{"formula": "monoclinic Sn3MoS6Se2", "sg": "C2/m, monoclinic", "case": "at 1 GPa", "xc": "DFT (PBEsol)", "electronic DOS in a window of about ±0.4 eV centered on the Fermi energy [states/eV per atom]": 0.502}
{"formula": "rhombohedral Zn3MgSeTe3", "sg": "R3m, rhombohedral", "xc": "DFT (PBEsol)", "effective mass of electrons [mₑ]": 0.10}
{"formula": "monoclinic Cs2Se5", "sg": "C2/m, monoclinic", "xc": "HSE06 hybrid DFT", "calculated smallest direct gap [eV]": 1.711}
{"formula": "cubic PtCr3", "sg": "Pm-3m, cubic", "xc": "SevenNet-l3i5 (machine-learned potential)", "E_form [eV per atom]": 0.01}
{"formula": "hexagonal Al3Ti5C", "sg": "P63/mcm, hexagonal", "xc": "r2SCAN meta-GGA", "volumetric mass density [g/cm3]": 4.019, "mean nearest-neighbour distance [Å]": 2.446, "unit-cell parameter a [Å]": 7.747, "cell parameter along the c axis [Å]": 5.284, "mean distance between the Ti site and its first-shell neighbors [Å]": 2.541}
{"formula": "tetragonal Bi2PbLa", "sg": "P4/mmm, tetragonal", "xc": "r2SCAN+rVV10", "calculated band gap [eV]": 0.00}
{"formula": "monoclinic Al5Cu4Rh", "sg": "C2/m, monoclinic", "xc": "HSE06 hybrid DFT", "electronic DOS in a window of about ±0.2 eV centered on the Fermi energy [states/eV per atom]": 0.228}
{"formula": "trigonal Bi4Cu2Mg2Ba3", "sg": "P-3m1, trigonal", "case": "-2% biaxial strain in the (0001) plane", "xc": "r2SCAN meta-GGA", "(0001) out-of-plane strain [%]": 1.303}
{"formula": "orthorhombic GeCSn6", "sg": "Cmm2, orthorhombic", "xc": "PET-MAD-S 1.6 (machine-learned potential)", "lowest ω_opt(Γ) (< 0 if imaginary) [cm⁻¹]": -173.9}
{"formula": "monoclinic Sn2Mg2PAs3", "sg": "Pm, monoclinic", "xc": "DFT (PBEsol)", "E_form [eV per atom]": -0.24}
{"formula": "rhombohedral Y4Ba3O9", "sg": "R3, rhombohedral", "case": "+2.4% biaxial strain in the (0001) plane", "xc": "DFT-LDA", "calculated band gap [eV]": 3.24, "observed": "unstrained Y4Ba3O9 (R3): band gap = 5.59 eV (powder, diffuse reflectance)"}
{"formula": "monoclinic SnPTe3", "sg": "P21/m, monoclinic", "xc": "rev-vdW-DF2", "electronic DOS in a window of about ±0.2 eV centered on the Fermi energy [states/eV per atom]": 0.409}